Within DFT (r2SCAN), GaHfN₂ in P6₃mc is found to have a volume of 12 Å³ per atom. Within BEEF-vdW, YFeSi in P4/nmm is found to have a volume of 18 Å³ per atom. CaMgRh₂O₅ in P2/m was studied in DFT (r2SCAN), where its volume equals 11 Å³ per atom. Within DFT (r2SCAN), VWCr₂ in P3̄m1 is found to have a volume of 14 Å³ per atom. Within r2SCAN+rVV10, AcMgAgSb₂ in P3m1 is found to have a volume of 30 Å³ per atom. Within r2SCAN+rVV10, VNi₃P₃ in Pmmn is found to have a volume of 12 Å³ per atom. W₃Sn₂ in P3̄m1 was studied in DFT (r2SCAN), where its volume equals 23 Å³ per atom. Within r2SCAN+rVV10, Sn2(PO4)F in P21/c (no spin) is found to have a volume of 17 Å³ per atom. MgAl₃O in P3m1 was studied in DFT (r2SCAN), where its volume equals 14 Å³ per atom. Within DFT (r2SCAN), Ni2Al in P-3m1 is found to have a volume of 11 Å³ per atom. Nb₄B in Cmcm was studied in DFT (r2SCAN), where its volume equals 15 Å³ per atom. Al₂TiS₄ in Pnma was studied in r2SCAN+rVV10, where its volume equals 18 Å³ per atom. AuRuF₇ in P2₁/c was studied in r2SCAN+rVV10, where its volume equals 14 Å³ per atom. AlSeF₇ in P3 was studied in DFT (r2SCAN), where its volume equals 16 Å³ per atom. CsLiMgH₄ in R3m was studied in DFT (r2SCAN), where its volume equals 15 Å³ per atom. ScCo2Sn in P4/mmm was studied in DFT (r2SCAN), where its volume equals 15 Å³ per atom. In experiments on ScCo2Sn (Fm-3m), the volume is 14.81 Å³/atom (diffraction). Within DFT (r2SCAN), Ga25Al12B36 in P-1 (no spin) is found to have a volume of 13 Å³ per atom. Within r2SCAN+rVV10, Ge₃Se₇ in C2 is found to have a volume of 27 Å³ per atom. Within DFT (r2SCAN), Tc₅RuSb in Pbcm (no spin) is found to have a volume of 16 Å³ per atom. Within DFT (r2SCAN), Ga2C in C2 is found to have a volume of 16 Å³ per atom. Ag2Hg2GeO5 in P-4 was studied in r2SCAN+rVV10, where its volume equals 15 Å³ per atom. Within DFT (r2SCAN), Hf₅Ti₂B₂ in Cmmm is found to have a volume of 17 Å³ per atom. Within DFT (r2SCAN), Ag₂HgZnCl₄ in I4̄2m is found to have a volume of 27 Å³ per atom. Within DFT-PBEsol, Co10Be11Al5 in P4/mmm is found to have a volume of 9 Å³ per atom.